Computed values

Within DFT-PBEsol, monoclinic NiCu2Sn4 intermetallic in No. 12 (remark: without LO-TO splitting) is found to have a highest optical phonon frequency at Γ of 234 cm⁻¹.

Within PET-OMat-S+D3(BJ) (machine-learned potential), monoclinic C10H8Br2Fe in No. 4 (P = 4 GPa) (remark: without LO-TO splitting) is found to have a highest optical phonon frequency at Γ of 3232 cm⁻¹. In experiments on C10H8Br2Fe (P21) at ambient pressure, the highest zone-centre phonon is 3110 cm⁻¹ (powder, 295 K, FTIR in KBr pellet).

rhombohedral cobalt silver platinum antimonide (Co3AgPt2Sb6) in No. 148 was studied in PET-OMat-S (machine-learned potential) (remark: without LO-TO splitting), where its highest optical phonon frequency at Γ equals 228 cm⁻¹.

Within DFT-PBEsol, rhombohedral ordered In0.4Al0.6As0.2P0.8 in No. 160 (remark: without LO-TO splitting) is found to have a highest optical phonon frequency at Γ of 444 cm⁻¹.

Within MACE-MPA-0 (machine-learned potential), tetragonal ordered Ti4Mo0.5W0.5Co3 in No. 139 (remark: without LO-TO splitting) is found to have a highest optical phonon frequency at Γ of 314 cm⁻¹.

Within MACE-MPA-0 (machine-learned potential), monoclinic Cd3Mg3SSe5 in No. 8 (remark: without LO-TO splitting) is found to have a highest optical phonon frequency at Γ of 291 cm⁻¹.

Within MACE-MPA-0 (machine-learned potential), orthorhombic BiGeIn in No. 62 (remark: without LO-TO splitting) is found to have a highest optical phonon frequency at Γ of 115 cm⁻¹.

C4H6O2Te2 in P-1 was studied in rVV10 (remark: without LO-TO splitting), where its highest optical phonon frequency at Γ equals 3068 cm⁻¹.

Within r2SCAN+rVV10, trigonal NbS2Se2V in No. 164 (remark: without LO-TO splitting) is found to have a highest optical phonon frequency at Γ of 404 cm⁻¹.

Within MACE-MPA-0 (machine-learned potential), Ba3Bi4O9 in R32 (remark: without LO-TO splitting) is found to have a highest optical phonon frequency at Γ of 618 cm⁻¹.

rhombohedral cadmium aluminum oxide (CdAl2O4) in No. 160 was studied in DFT-PBEsol (remark: without LO-TO splitting), where its highest optical phonon frequency at Γ equals 781 cm⁻¹.

hexagonal uranium arsenide (UAs) in No. 194 was studied in DFT-PBEsol (remark: without LO-TO splitting), where its highest optical phonon frequency at Γ equals 200 cm⁻¹.

trigonal strontium arsenide (Sr3As2) in No. 164 was studied in PET-OMat-S (machine-learned potential) (remark: doubtful: it relaxed to a cell whose proportions differ from the given one's by over 8%; without LO-TO splitting), where its highest optical phonon frequency at Γ equals 159 cm⁻¹.

Within DFT-PBEsol, orthorhombic Zr2Ti2Au intermetallic in No. 65 (remark: without LO-TO splitting) is found to have a highest optical phonon frequency at Γ of 247 cm⁻¹.

orthorhombic Pd6AuCu2Sn3 intermetallic in No. 47 ((010) in-plane biaxial strain of -0.75%) was studied in DFT-PBEsol (remark: without LO-TO splitting), where its highest optical phonon frequency at Γ equals 207 cm⁻¹.

trigonal erbium aluminum silicide (ErAlSi2) in No. 164 was studied in PET-OMat-S (machine-learned potential) (remark: without LO-TO splitting), where its highest optical phonon frequency at Γ equals 384 cm⁻¹.

trigonal Cs2La2OSe3 in No. 156 was studied in DFT-r2SCAN (remark: without LO-TO splitting), where its highest optical phonon frequency at Γ equals 307 cm⁻¹.

trigonal Pb3SeTe2 in No. 164 was studied in PET-OMat-S (machine-learned potential) (remark: without LO-TO splitting), where its highest optical phonon frequency at Γ equals 125 cm⁻¹.

CrAg5P in P4/mmm was studied in MACE-MPA-0 (machine-learned potential) (remark: not the ground state; without LO-TO splitting), where its highest optical phonon frequency at Γ equals 199 cm⁻¹.

tetragonal strontium silver sulfide (SrAg2S2) in No. 139 was studied in optB88-vdW (remark: without LO-TO splitting), where its highest optical phonon frequency at Γ equals 265 cm⁻¹.

Within SevenNet-l3i5 (machine-learned potential), trigonal Mg2Y3Sn intermetallic in No. 164 (remark: without LO-TO splitting) is found to have a highest optical phonon frequency at Γ of 200 cm⁻¹.

Within DFT-PBEsol, Ag2CdCl4 in C2/m (remark: without LO-TO splitting) is found to have a highest optical phonon frequency at Γ of 259 cm⁻¹.

Within MEAM (force field), Pt2Al3 in P-3m1 (+1.2% uniaxial strain along [0001]) (remark: without LO-TO splitting) is found to have a highest optical phonon frequency at Γ of 432 cm⁻¹.

Within PET-OMAD-S (machine-learned potential), cubic WLi6 intermetallic in No. 225 (remark: without LO-TO splitting) is found to have a highest optical phonon frequency at Γ of 449 cm⁻¹.